Computed values

GGA-PBEsol predicts that Fe3Ni5Zn2 [P4/mmm] has a magnetic moment of 1.01 μB per atom. MACE-MPA-0 (machine-learned potential) predicts that GeSi3C3Sn [P3m1] (under uniaxial strain of +0.5% in the [1-100] direction) (remark: doubtful: it relaxed to a cell whose proportions differ from the given one's by over 8%) has an E_strained − E_unstrained of 0.138 meV/atom and a uniaxial stress σ (positive in tension) of 0.637 GPa. GGA-PBE predicts that Ga2AlP3 (gallium aluminum phosphide) [Cm] has a calculated direct band gap of 1.451 eV. In experiments on RuTa (Pm-3m), the volume is 16.19 Å³/atom (diffraction). LAK predicts that B2 RuTa [Pm-3m] has a volume of 16.3 Å^3/atom.